{"compound": "Cu2ZnGeTe4", "space_group": "I-4", "system": "under 1.5 GPa", "method": "DFT-PBEsol", "calculated band gap [eV]": 0.00}
{"compound": "W2MoSe3STe2", "space_group": "P1", "system": "P1 atomic arrangement with 38% mixed pairs", "method": "GW (G0W0 from r2SCAN)", "calculated band gap [eV]": 1.37}
{"compound": "C6H4BrNO2", "space_group": "P-1", "system": "under 1.5 GPa", "method": "M08-HX", "calculated band gap [eV]": 6.56}
{"compound": "silicon ditelluride", "space_group": "I4/mcm", "system": "under 3 GPa", "method": "BEEF-vdW", "calculated band gap [eV]": 0.00}
{"compound": "TaMo2W3Al2", "space_group": "C2", "method": "optB88-vdW", "calculated band gap [eV]": 0.00}
{"compound": "LiScPdGe", "space_group": "P-43m", "method": "DFT-HSE06", "calculated band gap [eV]": 0.00}
{"compound": "C12H24N2S2", "space_group": "P-1", "method": "r2SCAN+D3(BJ)", "calculated band gap [eV]": 2.11}
{"compound": "C4H12Si", "space_group": "Pnma", "method": "DFT (LDA)", "remark": "doubtful: the pseudopotential, basis or grid may have caused an error", "calculated band gap [eV]": 7.20}
{"compound": "Mn2FePd6", "space_group": "Fmmm", "method": "EV93", "remark": "not the ground state", "calculated band gap [eV]": 0.00}
{"compound": "VB3", "space_group": "R-3m", "system": "ε_[1-100] = -1.6%, uniaxial", "method": "DFT-r2SCAN", "calculated band gap [eV]": 0.00}
{"compound": "TiW5", "space_group": "C2/m", "method": "DFT-HSE06", "calculated band gap [eV]": 0.00}
{"compound": "post-perovskite magnesium metagermanate", "method": "DFT-PBEsol", "calculated band gap [eV]": 2.77, "experiment": "MgGeO3 (Pbca): optical gap = 5.68 eV (polycrystal, 295 K, diffuse reflectance)"}
{"compound": "MgPb2S2Se", "space_group": "I4mm", "method": "DFT-HSE06", "calculated band gap [eV]": 1.54}
{"compound": "NaScSe2", "space_group": "P6_3/mmc", "method": "TM", "calculated band gap [eV]": 1.31}
{"compound": "beta-tungsten diphosphide", "system": "sheared by +4.5% between the [001] and [100] axes", "method": "DFT-HSE06", "calculated band gap [eV]": 0.00, "experiment": "unstrained WP2 (Cmc21): band gap = 0 eV (a metal, no gap)"}
{"compound": "γ-MoC", "space_group": "P-6m2", "system": "-2% uniaxial strain along [1-100]", "method": "DFT-PBEsol", "calculated band gap [eV]": 0.00, "experiment": "unstrained MoC (phase not stated): band gap = 0 eV (a metal, no gap)"}